First-principles data

Within GW (G0W0@HSE06), Ga3AlAs2Sb2 in Pmm2 is found to have a calculated min. direct gap of 1.083 eV. Within LC-ωPBE, Cd2HfSnO6 in R3 is found to have a calculated min. direct gap of 9.089 eV. Within TASK, In2GaF5 in I4mm is found to have a calculated min. direct gap of 4.494 eV. trirutile ZnTa2O6 (under uniaxial strain of -1.5% in the [001] direction) was studied in DFT-HSE06, where its calculated min. direct gap equals 4.507 eV. In the lab, unstrained ZnTa2O6 (Pbcn) shows a band gap of 4.36 eV. Within HSE06+D3(BJ), ScSiTe3 in P-31m is found to have a calculated min. direct gap of 1.492 eV, a directionally averaged hole effective mass (harmonic mean) of 0.300 m₀, a G_Hill of 23.82 GPa, a Young's modulus E in the Hill approximation of 57.95 GPa, a second-order elastic constant C11 of 90.49 GPa and a second-order elastic constant C12 of 19.50 GPa. ScAlN2 in R-3m (+2.25% shear strain between [1-100] and [11-20]) was studied in AM05, where its calculated min. direct gap equals 2.415 eV. BiRhCl6 in C2 (cell parameters taken from BiRhBr6) was studied in RS-DDH+SOC, where its calculated min. direct gap equals 3.602 eV. Within HSEsol, fergusonite LuTaO4 in C2/c is found to have a calculated min. direct gap of 5.698 eV. Within DD-RSH-CAM, Ba2MgB2O6 in R-3m is found to have a calculated min. direct gap of 8.367 eV. Within WC, CsInCl2 in R-3m is found to have a calculated min. direct gap of 3.101 eV. HfPt2Se5Te in P3m1 (-1.6% (0001) biaxial strain) was studied in HISS, where its calculated min. direct gap equals 1.564 eV. H2HgNCl in Pmma (under uniaxial strain of +0.5% in the [010] direction) was studied in r2SCAN+rVV10, where its calculated min. direct gap equals 2.974 eV. Within DD-r2SCANH, K2AlInTe4 in I-42m is found to have a calculated min. direct gap of 2.672 eV. Within DD-r2SCANH, ordered AlSe0.75S0.25 in Cm is found to have a calculated min. direct gap of 2.710 eV. fluorite-type SnO2 was studied in DFT-r2SCAN, where its calculated min. direct gap equals 2.268 eV. When SnO2 (P42/mnm) is measured, the band gap is 3.6 eV (300 K, optical). Within LDA (VWN), SnS2 in R-3m (cell parameters taken from ZrS2) is found to have a calculated min. direct gap of 1.058 eV. Experiment gives unstrained SnS2 (CdI2 type, P-3m1) a smallest direct gap of 2.88 eV (single crystal, forbidden direct transitions, optical absorption).